Computed values

| formula | symmetry | case | method | remark | theoretical band gap [eV] | experiment |
|---|---|---|---|---|---|---|
| Mn-Fe-Co compound Mn2Fe2Co | C2/m, #12 | (100) face, 5.7 Å film | DFT (PBEsol) | - | 0.0 | - |
| chalcopyrite-type ZGP | - | (110) face, 3.9 Å film | HSE06@PBE | - | 2.0 | bulk ZnGeP2 (chalcopyrite, I-42d): band gap = 2.2 eV (298 K) |
| Ge2SSe | Pmc2_1, #26 | nanosheet, 1 layer | rev-vdW-DF2 | - | 1.4 | bulk Ge2SSe (alloy, Pnma): band gap = 1.38 eV (polarised absorption and photoreflectance) |
| AlCu2InO4 | P-3m1 | (11-20) surface, 6.2 Å film | DFT (PBE) | - | 0.5 | - |
| PdTeSe | P3m1, #156 | - | DFT (PBEsol) | - | 0.0 | - |
| ZrHfBr4Cl4 | P2, #3 | - | PW91 | - | 2.9 | - |
| Mo2NbReS8 | - | sheet | HSEsol | - | 2.2 | - |
| La3AgGeS7 | P63 | - | HSE06@PBE | - | 3.1 | band gap = 2.5 eV (hexagonal) |
| wurtzite cadmium selenide | P6_3mc, #186 | (10-10) face, 11.1 Å film | HSEsol | - | 2.0 | bulk CdSe (α, P63mc): band gap = 1.74 eV (298 K) |
| diamond cubic silicon | - | - | WC | - | 0.5 | band gap = 1.12 eV (cubic, 298 K) |
| sodium bismuth telluride NaBiTe2 | R-3m, #166 | (11-20) face, 6.8 Å film | AM05 | - | 0.4 | - |
| gallium orthophosphate | I-4, #82 | (100) face, 4.9 Å film | HSE06@PBE | - | 4.9 | bulk GaPO4 (P3121): band gap = 7.1 eV |
| titanium tin sulfide TiSnS4 | Imma, #74 | (110) face, 7.6 Å film | DFT (PBE) | - | 0.6 | - |
| Sn4S6TeSe | R3m, #160 | - | B3LYP | - | 1.2 | - |
| orthorhombic tridymite (silicon dioxide) | C222_1, #20 | (110) face, 4.4 Å film | DFT (r2SCAN) | - | 6.4 | bulk SiO2 (quartz, P3121): band gap = 9.0 eV (approximate) |
| marcasite-type OsP2 | Pnnm | - | AM05 | - | 0.7 | optical gap = 1.2 eV (ceramic, 298 K, diffuse reflectance) |
| Li2CdSn | Fm-3m | - | DFT (LDA) | - | 0.0 | - |
| zinc-blende ZnS | F-43m, #216 | - | HSE06@PBE | - | 3.4 | band gap = 3.8 eV (zincblende, direct) |
| CrNbC2 | P-6m2 | (11-20) surface, 4.4 Å film | DFT (PBE) | doubtful | 0.0 | - |
| HfO2 | P42/nmc | (100) surface, 5.4 Å film | HSE06@PBE | - | 4.2 | HfO2 (phase not stated): band gap = 6.0 eV (gate oxide) |
| rutile (titania) | - | - | vdW-DF2 | - | 1.8 | band gap = 3.05 eV (rutile) |
| titanium orthosilicate | Cmmm, #65 | (100) face, 9.4 Å film | DFT (LDA) | - | 0.6 | - |
| gallium aluminum nitride Ga3AlN4 | P3m1, #156 | (11-20) face, 7.9 Å film | HSE06@PBE | - | 3.2 | Ga3AlN4 (alloy, P63mc): band gap = 3.95 eV (film, 106 nm, 300 K, spectroscopic ellipsometry) |
| Ge2SiC3 | Cm, #8 | - | hybrid DFT (HSE06) | - | 0.7 | - |